Calculated properties

Crystal & Symmetry & measured & Method & n (HSE06) & Optical birefringence from the HSE06 hybrid functional \\
\hline
Cs2BiReO6 & R3 & - & HSE06, on the structure from r2SCAN, of the electrons alone & 1.790 & 0.086 \\
NNaSr & P4/nmm, tetragonal & - & HSE06, on the structure from rev-vdW-DF2, of the electrons alone, at long wavelengths & 2.425 & 0.120 \\
RbAu3Se2 & P-3m1 & - & HSE06, on the structure from r2SCAN, of the electrons alone, at long wavelengths & 2.338 & 0.324 \\
AuNaSe & Cmme, orthorhombic & - & HSE06, on the structure from r2SCAN+rVV10, of the electrons alone, at long wavelengths & 2.253 & 0.666 \\
B2O8PTa & R3, rhombohedral & - & HSE06, on the structure from r2SCAN+rVV10, of the electrons alone, at long wavelengths & 1.519 & 0.002 \\
gamma-BeF4Na2 & - & - & HSE06, on the structure from r2SCAN+rVV10, of the electrons alone, at long wavelengths & 1.311 & 0.006 \\
B23Bi8GaS48 & P1, triclinic & - & HSE06, on the structure from r2SCAN+rVV10, of the electrons alone, at long wavelengths & 2.274 & 0.451 \\
CLi2N2 & P63/mmc, hexagonal & - & HSE06, on the structure from r2SCAN, of the electrons alone, at long wavelengths & 1.666 & 0.440 \\
N3ThV & R3c, rhombohedral & - & HSE06, on the structure from r2SCAN, of the electrons alone & 3.463 & 0.569 \\
LiN2NaO6 & Pc, monoclinic & - & HSE06, on the structure from r2SCAN, of the electrons alone, at long wavelengths & 1.520 & 0.237 \\
PtP2H2 & Pbca & - & HSE06, on the structure from r2SCAN+rVV10, of the electrons alone, at long wavelengths & 2.946 & 0.299 \\
LiPtTlZr & F-43m, cubic & - & HSE06, on the structure from r2SCAN+rVV10, of the electrons alone, at long wavelengths & 4.124 & 0.000 \\
LaPO4 & P21/c & refractive index = 1.785 (monazite, at 589 nm, least principal value) & HSE06, on the structure from r2SCAN, of the electrons alone, at long wavelengths & 1.783 & 0.057 \\
Ba3In2N4 & C2/c & - & HSE06, on the structure from r2SCAN, of the electrons alone, at long wavelengths & 2.552 & 0.131 \\
AlO4P & C2221, orthorhombic & AlO4P (berlinite, P3121): refractive index = 1.524 (at 589 nm) & HSE06, on the structure from r2SCAN+rVV10, of the electrons alone, at long wavelengths & 1.482 & 0.006 \\
CaSiF6 & R-3 & - & HSE06, on the structure from r2SCAN, of the electrons alone & 1.356 & 0.004 \\
Na3O4P & Pmn21, orthorhombic & Na3O4P (P-421c): refractive index = 1.508 (at 589 nm, greatest principal value) & HSE06, on the structure from r2SCAN+rVV10, of the electrons alone, at long wavelengths & 1.457 & 0.005 \\
LiScTe2 & I41/amd, tetragonal & - & HSE06, on the structure from r2SCAN, of the electrons alone, at long wavelengths & 3.012 & 0.066 \\
KNa2B3O6 & C2/c & - & HSE06, on the structure from r2SCAN, of the electrons alone, at long wavelengths & 1.518 & 0.110 \\
HgNiS2 & P21/c, monoclinic & - & HSE06, on the structure from r2SCAN+rVV10, of the electrons alone, at long wavelengths & 3.076 & 0.150 \\
sodalite-type OZn & - & OZn (P63mc): refractive index = 2.029 (at 589 nm); OZn (zincite, P63mc): size of the birefringence = 0.016 (at 589 nm, uniaxial positive) & HSE06, on the structure from r2SCAN, of the electrons alone, at long wavelengths & 1.774 & 0.000 \\
CsSbF6 & R-3 & refractive index = 1.406 (powder, at 589 nm, along c, grain immersion in white light) & HSE06, on the structure from r2SCAN, of the electrons alone, at long wavelengths & 1.414 & 0.011 \\
CKNO5 & P1, triclinic & - & HSE06, on the structure from r2SCAN, of the electrons alone & 1.401 & 0.180 \\
LaPS4 & Pnnm, orthorhombic & - & HSE06, on the structure from r2SCAN+rVV10, of the electrons alone, at long wavelengths & 2.243 & 0.192 \\
CsAlO2 & Fd-3m & - & HSE06, on the structure from r2SCAN, of the electrons alone, at long wavelengths & 1.733 & 0.000 \\
perovskite CdCsF3 & - & - & HSE06, on the structure from r2SCAN, of the electrons alone, at long wavelengths & 1.556 & 0.000 \\
CsLiWO4 & I-4 & - & HSE06, on the structure from r2SCAN, of the electrons alone, at long wavelengths & 1.553 & 0.001 \\
BrCl2Na & R-3m, rhombohedral & - & HSE06, on the structure from r2SCAN, of the electrons alone, at long wavelengths & 1.730 & 0.717 \\
BiCsO3Pt & C2/m, monoclinic & - & HSE06, on the structure from r2SCAN, of the electrons alone, at long wavelengths & 1.918 & 0.291 \\
Li2O11Si5 & C2, monoclinic & - & HSE06, on the structure from r2SCAN+rVV10, of the electrons alone, at long wavelengths & 1.477 & 0.023 \\
K3LuO8P2 & P-3m1, trigonal & - & HSE06, on the structure from r2SCAN, of the electrons alone, at long wavelengths & 1.597 & 0.019 \\